HSE06 hybrid DFT gives Ag2CdSiS2Se2 (space group C2) (+1.6% uniaxial strain along [010]) a volume of 24.1 Å³/atom.

DFT (PBEsol) gives HfZr5O6 (space group P-62m) a volume of 12.5 Å³/atom.

rev-vdW-DF2 gives GeAt2 (space group P63mc) a volume of 38.1 Å³/atom.

r2SCAN+rVV10 predicts that YRhC (space group P42/mmc) has a volume of 16.3 Å³/atom.

r2SCAN+rVV10 predicts that Pb6SSeTe4 (space group Cm) has a volume of 32.0 Å³/atom.

PET-OMat-S (machine-learned potential) gives CuCoSnSe4 (space group Imma) a volume of 21.3 Å³/atom.

rVV10 gives HfVSe2Te2 (space group Cm) a volume of 26.4 Å³/atom.

DFT (PBEsol) predicts that Sr2RhCdN (space group P4/mmm) (+2% uniaxial strain along [001]) has a volume of 22.3 Å³/atom.

r2SCAN meta-GGA gives Hg2Zn3S4Te (space group R3m) a volume of 23.6 Å³/atom.

r2SCAN meta-GGA gives Sn5Ge3Pb4 (space group P3m1) a volume of 33.9 Å³/atom.

HSE06 hybrid DFT predicts that Na2BePbP2 (space group P3m1) has a volume of 21.9 Å³/atom.

DFT (PBEsol) gives Rb2K2Zn2SiGe (space group Cm) (Cm order with 50% unlike pairs) a volume of 31.7 Å³/atom.

r2SCAN meta-GGA predicts that Co3CuNi4 (space group P4/mmm) has a volume of 10.7 Å³/atom.

r2SCAN meta-GGA predicts that HfSc3Ru6Ni2 (space group R3m) has a volume of 15.5 Å³/atom.

rVV10 predicts that PbH3BrClF (space group Pnma) (at 1 GPa) has a volume of 18.4 Å³/atom.

PET-MAD-S 1.6 (machine-learned potential) gives Ba2GaSe (space group Cmcm) a volume of 36.6 Å³/atom.

r2SCAN meta-GGA gives BaScLiTe3 (space group P21/m) a volume of 31.8 Å³/atom.

DFT (PBEsol) gives BeHg4Te5 (space group I-4) (+0.8% biaxial strain in the (001) plane) a volume of 31.7 Å³/atom.

DFT (PBEsol) predicts that Mn2CoAl3 (space group P4/mmm) has a volume of 12.2 Å³/atom.

DFT (PBEsol) predicts that Rh3Pt (space group I4/mmm) has a volume of 13.9 Å³/atom.

DFT (PBEsol) gives KAlSiO4 (space group I-4) (-1.5% biaxial strain in the (001) plane) a volume of 15.2 Å³/atom. Measurements on unstrained KAlSiO4 (P63) find a volume of 14.32 Å³/atom (diffraction).

r2SCAN meta-GGA predicts that CrSi (space group P213) (+3% biaxial strain in the (111) plane) has a volume of 12.3 Å³/atom. Measurements on unstrained CrSi (P213) find a volume of 12.33 Å³/atom (diffraction).

DFT (PBEsol) gives Hf3Ga2 (space group P4/mbm) a volume of 18.9 Å³/atom.

SevenNet-l3i5+D3(BJ) (machine-learned potential) predicts that InGa6As3Sb4 (space group R3m) (-2% biaxial strain in the (0001) plane) has a volume of 26.0 Å³/atom.